Calculations on theta-tantalum nitride with WC yield a density of states within about 0.2 eV of the Fermi level of 0.037 states/eV per atom.
Calculations on PtNi (P-6m2, no. 187) with r²SCAN yield a density of states within about 0.2 eV of the Fermi level of 1.194 states/eV per atom, a spin polarisation near the Fermi level of -70.22 % and a largest spin moment on one atom of 0.889 μB. In experiments on Ni0.5Pt0.5 (alloy, Fm-3m), the ordered moment is 0.28 μB (for Ni, magnetic diffuse neutron scattering).
With PBE, we obtain for Pt2Nb (Immm, no. 71) a density of states within about 0.2 eV of the Fermi level of 0.536 states/eV per atom and a mean Fermi velocity of 6.271 10⁵ m/s.
With WC, we obtain for the (110) surface of gamma-TiAl (P4/mmm) (8.0 Å film) a density of states within about 0.2 eV of the Fermi level of 1.111 states/eV per atom.
With PBE+D3(BJ), we obtain for a sheet of YNbSe4 (P2/m) (2 layers) (remark: doubtful) a density of states within about 0.2 eV of the Fermi level of 0.168 states/eV per atom.
With PBE, we obtain for the (001) facet of NbTi2N3 (Immm, no. 71) (13.7 Å film) a density of states within about 0.2 eV of the Fermi level of 0.423 states/eV per atom.
With BLYP, we obtain for the (110) surface of BaCaSi4 (C2221) (19.5 Å film) a density of states within about 0.2 eV of the Fermi level of 0.239 states/eV per atom.
Calculations on the (100) facet of Cu2As (P4/nmm, no. 129) (5.6 Å film) with r²SCAN yield a density of states within about 0.2 eV of the Fermi level of 0.571 states/eV per atom.
With vdW-DF-cx, we obtain for the (100) facet of BiInNi2 (Pmn21, no. 31) (6.1 Å film) a density of states within about 0.2 eV of the Fermi level of 0.776 states/eV per atom.
Calculations on B2 AlIr with r2SCAN+rVV10 (remark: doubtful) yield a density of states within about 0.2 eV of the Fermi level of 0.229 states/eV per atom.
Calculations on the (001) facet of beta-manganese monoboride (6.1 Å film) with rev-vdW-DF2 yield a density of states within about 0.2 eV of the Fermi level of 0.773 states/eV per atom, a spin polarisation near the Fermi level of 25.67 % and a largest spin moment on one atom of 2.238 μB.
Calculations on the (100) facet of distrontium cuprate (Immm, no. 71) (7.1 Å film) with PBE yield a density of states within about 0.2 eV of the Fermi level of 0.254 states/eV per atom.
Calculations on the (110) surface of HfTiGe2Si2 (F222) (8.7 Å film) with r2SCAN+SOC yield a density of states within about 0.2 eV of the Fermi level of 0.467 states/eV per atom.
With r²SCAN, we obtain for the (11-20) facet of WHfN2 (P-6m2, no. 187) (4.4 Å film) a density of states within about 0.2 eV of the Fermi level of 0.776 states/eV per atom.
Calculations on the (010) facet of barium pernitride (C2/c, no. 15) (4.4 Å film) with r²SCAN yield a density of states within about 0.2 eV of the Fermi level of 0.561 states/eV per atom.
With PBE, we obtain for the (11-20) facet of PbSiGe2 (R3m, no. 160) (8.3 Å film) (remark: doubtful) a density of states within about 0.2 eV of the Fermi level of 0.216 states/eV per atom.